{"compound": "TaS2 (tantalum disulfide)", "system": "atomically thin sheet, -1.6% in-plane biaxial strain", "method": "PBE", "remark": "without LO-TO splitting", "highest zone-center phonon [cm-1]": 390}
{"compound": "B8N6PAs", "space_group": "Pmm2", "method": "PET-MAD-S 1.6+D3(BJ) (machine-learned potential)", "remark": "without LO-TO splitting", "highest zone-center phonon [cm-1]": 1605}
{"compound": "Ta2YLuO8", "space_group": "C2", "method": "r2SCAN", "remark": "without LO-TO splitting", "highest zone-center phonon [cm-1]": 822}
{"compound": "Al3PAs2", "space_group": "I-4m2", "method": "PBE", "remark": "without LO-TO splitting", "highest zone-center phonon [cm-1]": 416}
{"compound": "HgKSb", "space_group": "P63mc", "method": "WC", "remark": "without LO-TO splitting", "highest zone-center phonon [cm-1]": 127}
{"compound": "MoO2 (molybdenum dioxide)", "space_group": "P42/mnm", "system": "lattice parameters set to PbO2 values", "method": "PBEsol", "remark": "without LO-TO splitting", "highest zone-center phonon [cm-1]": 376, "measured": "MoO2 (monoclinic, P21/c): highest zone-centre phonon 740 cm⁻¹ (film, Raman spectroscopy)"}
{"compound": "SiC (silicon carbide)", "space_group": "P3m1", "system": "+2.25% shear, axes [0001] and [1-100]", "method": "PBEsol", "remark": "without LO-TO splitting", "highest zone-center phonon [cm-1]": 920, "measured": "unstrained SiC (3-layer polytype, F-43m): highest zone-centre phonon 795 cm⁻¹ (Raman)"}
{"compound": "Ru2LaGe2", "space_group": "I4/mmm", "system": "(110) biaxial strain, ε = +1%", "method": "MACE-MPA-0 (machine-learned potential)", "remark": "without LO-TO splitting", "highest zone-center phonon [cm-1]": 252}
{"compound": "Al2CoCu", "space_group": "P4/mmm", "method": "revPBE", "remark": "without LO-TO splitting", "highest zone-center phonon [cm-1]": 348}
{"compound": "ordered LiTa0.5Nb0.5O3", "space_group": "R3", "method": "PBEsol", "remark": "without LO-TO splitting", "highest zone-center phonon [cm-1]": 891}
{"compound": "columbite titanium dioxide", "system": "+1% strain along [001], no Poisson relaxation", "method": "r2SCAN", "remark": "without LO-TO splitting", "highest zone-center phonon [cm-1]": 814, "measured": "unstrained TiO2 (rutile, P42/mnm): highest zone-centre phonon 826 cm⁻¹ (B2g, highest Raman-active mode)"}
{"compound": "Li2O", "space_group": "Fm-3m", "system": "+0.8% biaxial strain in the (111) plane", "method": "PBEsol", "remark": "without LO-TO splitting", "highest zone-center phonon [cm-1]": 534, "measured": "unstrained Li2O (antifluorite, Fm-3m): highest zone-centre phonon 520 cm⁻¹ (powder, Raman spectroscopy)"}
{"compound": "Ru (ruthenium)", "system": "(10-10) biaxial strain, ε = -2.4%", "method": "PBE", "remark": "without LO-TO splitting", "highest zone-center phonon [cm-1]": 293}
{"compound": "Y3Si2Br", "space_group": "P-3m1", "method": "PET-OMAD-S (machine-learned potential)", "remark": "without LO-TO splitting", "highest zone-center phonon [cm-1]": 294}
{"compound": "Zr2FeKO6", "space_group": "Amm2", "method": "SevenNet-0 (machine-learned potential)", "remark": "not the ground state; without LO-TO splitting", "highest zone-center phonon [cm-1]": 794}
{"compound": "rock-salt calcium sulfide", "space_group": "Fm-3m", "system": "at a pressure of 0.5 GPa", "method": "PW91", "remark": "without LO-TO splitting", "highest zone-center phonon [cm-1]": 221, "measured": "CaS (Fm-3m) at ambient pressure: highest zone-centre phonon 232 cm⁻¹ (infrared spectroscopy)"}